zinc blende CdSe(1 1 0), film thickness 13.2 Å | HSE06@PBE | valence band maximum below the vacuum level: 6.25 eV; vs experiment: CdSe (wurtzite, P63mc): ionisation energy = 6.62 eV ((110) face, photothreshold)
Si2CGe [R3m] | DFT-PBEsol | D(E) averaged from about 0.2 eV below to about 0.2 eV above E_F: 0.226 states/eV per atom | average band velocity magnitude at E_F: 6.886 10⁵ m/s
S [P3121], Sb_S, site fraction 1/27 | DFT-PBE | ΔE_sub: 0.46 eV
Bi2RuScO6 [R3], Si_Bi (site 1 of 2), site fraction 1/6 | DFT-PBEsol | net spin magnetic moment per cell: 2.003 Bohr magnetons | maximum local spin moment: 0.729 Bohr magnetons
ullmannite-type NiSbSe(0 0 1), film thickness 6.0 Å | DFT-r2SCAN | D(E) averaged from about 0.2 eV below to about 0.2 eV above E_F: 0.731 states/eV per atom
Al2PAs [P3m1], Zn_Al (site 3 of 6), site fraction 1/24 | DFT-PBEsol (remark: doubtful: the moment doesn't fit the electron count, so bands are partly filled on this k-mesh) | net spin magnetic moment per cell: 0.555 Bohr magnetons | maximum local spin moment: 0.056 Bohr magnetons
Pd2BC2 [I4/mmm] | PET-OMat-S (machine-learned potential) | cell volume per atom: 11.3 Å3/atom
CaSO4 [F-43m], (110) surface, 9.0 Å film | HSE06@PBE | calculated smallest direct gap: 5.797 eV
CSi3(11-20) [P3m1], film thickness 10.1 Å | MEAM (force field) | γ_surf: 2.20 J/m^2
NaTl-type NaIn(0 0 1), film thickness 9.3 Å | DFT (LDA) (remark: doubtful: it includes the strain energy of another functional's geometry) | γ_surf: 0.61 J/m^2
monoclinic NiWO4(0 0 1), film thickness 7.3 Å | PET-OMat-S (machine-learned potential) | γ_surf: 1.37 J/m^2
Mg5CdSSe2Te3 [Cm] | PET-OMAD-S (machine-learned potential) | cell volume per atom: 29.2 Å3/atom
hexagonal LiO [P63/mmc], neutral Li interstitial, 32-atom cell | r2SCANh | calculated E_gap (HOMO-LUMO): 2.715 eV | net spin magnetic moment per cell: 1 Bohr magnetons | maximum local spin moment: 0.433 Bohr magnetons
WMoSe4 [P-6m2], neutral W_Mo, +0.75% biaxial (0001) strain, 24-atom supercell, elemental reference states | PBE+D3(BJ) | formation energy: 0.35 eV
MgZn2O3 [P3m1], neutral Mg_i, 24-atom supercell under +0.75% (0001) biaxial strain ({111} of the parent cubic lattice), pure-element chemical potentials | DFT (LDA) (remark: doubtful: it includes the strain energy of another functional's geometry) | formation energy: 0.61 eV
Sr3CaPb2Ti2O12 [P-4] | PBEsol+U (remark: doubtful: it includes the strain energy of another functional's geometry) | mixing enthalpy with respect to I4/m Sr2PbTiO6 and I4/m Ca2PbTiO6: 2.425 meV atom⁻¹
BiSbI6 [P312], 2D form, 2-layer stack | DFT (LDA) | energy of cleavage: 0.21 J/m^2
In2GaP3 [I-4m2], (100) surface, 4.1 Å film | DFT-PBE | mean nearest-neighbour distance: 2.423 Å | height difference between the highest and lowest nuclei in the film: 2.637 Å | shortest interatomic contact: 2.312 Å
HfSeTe [P3m1], 2D form, 2-layer stack | DFT-r2SCAN | D(E) averaged from about 0.2 eV below to about 0.2 eV above E_F: 0.143 states/eV per atom
C15 SrRh2, neutral V_Sr, 24-atom host supercell, Sr-rich regime | DFT-r2SCAN (remark: doubtful) | formation energy: 2.89 eV
WS2 [P63/mmc], 2D form, 3-layer stack | HSE06@PBE | valence band maximum below the vacuum level: 5.33 eV; vs experiment: WS2 (R3m): ionisation energy = 5.74 eV (film, 1 layer)
Pt3Te2Se4, sheet | DFT-HSE06 | E_vac − E_CBM: 4.09 eV
Zr2TiNbN4(0 1 0) [C2/m], film thickness 6.3 Å | DFT-r2SCAN | WF: 2.93 eV
beta-Si3N4(0001) [P63/m], film thickness 5.9 Å | RPBE | calculated band gap E_g: 2.27 eV; vs experiment: bulk Si3N4 (amorphous): band gap = 5.0 eV (approximate value)